According to EAM (force field), D022 TiAl3 [I4/mmm] (at 6 GPa) (remark: doubtful: it relaxed to a cell whose proportions differ from the given one's by over 8%; without LO-TO splitting) has a maximum zone-center phonon frequency (no LO-TO splitting) of 427 cm-1. At the GGA-PBEsol level, ordered Cd0.5Zn0.5S [P-4m2, tetragonal] shows a CBM effective mass of 0.14 mₑ. At the GGA-PBE level, AlYN2 [P3m1, trigonal] shows a hole conductivity effective mass (directional harmonic mean) of 1.931 mₑ. At the GGA-PBEsol level, Nb3W [P4/mmm, tetragonal] shows a direction-averaged resistivity scaling figure of merit (ρ0λ) of 5.080 10⁻¹⁶ Ω m², an ab-plane ρ × λ of 5.032 10⁻¹⁶ Ω m², a c-axis resistivity scaling figure of merit (ρ0λ) of 5.178 10⁻¹⁶ Ω m², a Hill-averaged Poisson ratio of 0.401, an aggregate compressional wave velocity VP of 4.893 km/s and a transverse acoustic velocity vT in polycrystalline form of 1.986 km/s. At the PBE+D3(BJ) level, In3La [Pm-3m, cubic] (ε_[110] = +3%, uniaxial) shows an electronic density of states near the Fermi level (within about 0.2 eV) of 0.526 states/eV per atom, a strain energy per atom of 6.046 meV/atom and a uniaxial tensile stress (negative in compression) of 2.212 GPa. At the PET-OMat-S (machine-learned potential) level, Ti2HfC2N [P-3m1, trigonal] shows a cell volume per atom of 10.8 Å3/atom. At the GGA-PBE level, GaCu2 [I4/mmm] (on the lattice of ScCu2) shows a calculated band gap of 0.00 eV. At the PET-OMAD-S (machine-learned potential) level, ordered InP0.5Sb0.5 [P-4m2, tetragonal] shows a cell volume per atom of 29.7 Å3/atom. According to GGA-PBEsol, ZnBa2TeO6 [Fm-3m, cubic] has a cell volume per atom of 13.4 Å3/atom. At the PW91 level, Li2NaF3 [Immm, orthorhombic] shows a hole conductivity effective mass (directional harmonic mean) of 2.321 mₑ. According to GGA-PBEsol, Mg2CaSb2 [P-3m1, trigonal] has an elastic Debye temperature θD of 286.6 K. At the LDA level, MgBNi3 [Pm-3m, cubic] shows an electronic density of states near the Fermi level (within about 0.2 eV) of 0.724 states/eV per atom. At the LDA level, AlB2-type TaB2 shows an electronic density of states near the Fermi level (within about 0.4 eV) of 0.318 states/eV per atom. In the lab, GeO2 (P42/mnm) shows a volume of 9.22 Å³/atom (diffraction). According to MACE-MPA-0 (machine-learned potential), GeO2 [I41/amd, tetragonal] has a cell volume per atom of 10.8 Å3/atom. At the PBEsol on HSE06 bands + spin-orbit coupling level, GaCaSiH [P3m1, trigonal] ((0001) in-plane biaxial strain of -1.5%) shows a 300 K electron mobility averaged over x, y and z of 316.4 cm² V⁻¹ s⁻¹, a 300 K electron mobility averaged within the strain plane of 372.4 cm² V⁻¹ s⁻¹, a mobility of electrons along the normal to the strained plane at T = 300 K of 204.5 cm² V⁻¹ s⁻¹, an orientation-averaged mobility of holes at 300 K of 369.8 cm² V⁻¹ s⁻¹, an in-plane averaged hole mobility μh (strained plane, T = 300 K) of 401.3 cm² V⁻¹ s⁻¹ and a hole mobility μh normal to the plane of strain at 300 K of 306.9 cm² V⁻¹ s⁻¹. Measurements on NaNCO (R3m) find a volume of 13.93 Å³/atom (diffraction). According to GGA-PBEsol, NaNCO [R3m, rhombohedral] has a cell volume per atom of 14.2 Å3/atom. According to LDA (VWN), β1-Cu3Al [Fm-3m] has a calculated band gap of 0.00 eV. At the SevenNet-0 (machine-learned potential) level, Ti2HfN3 [P-3m1, trigonal] shows a frequency of the lowest Γ-point optical mode (negative values denote imaginary frequencies) of 119.4 cm-1. At the GGA-PBE level, TaNb2B6 [R-3m] shows a cell volume per atom of 9.2 Å3/atom. At the PET-OMAD-S (machine-learned potential) level, TiZrVN3 [I4mm, tetragonal] shows a frequency of the lowest Γ-point optical mode (negative values denote imaginary frequencies) of 157.1 cm-1. As measured, HgF2 (Fm-3m) has a volume of 14.17 Å³/atom (diffraction). According to PET-OMAD-S (machine-learned potential), fluorite-type HgF2 has a cell volume per atom of 14.1 Å3/atom. According to GGA-PBEsol, ZrIn [P4/nmm] has a cell volume per atom of 22.4 Å3/atom. According to GGA-PBEsol, Ag3Pd [Pm-3m] has an E_form of -0.05 eV/atom. Experimentally, TlBiS2 (R-3m) at ambient pressure has a volume of 26.59 Å³/atom (295 K, diffraction). At the LDA level, TlBiS2 [R-3m] (at 4 GPa) shows a cell volume per atom of 23.6 Å3/atom.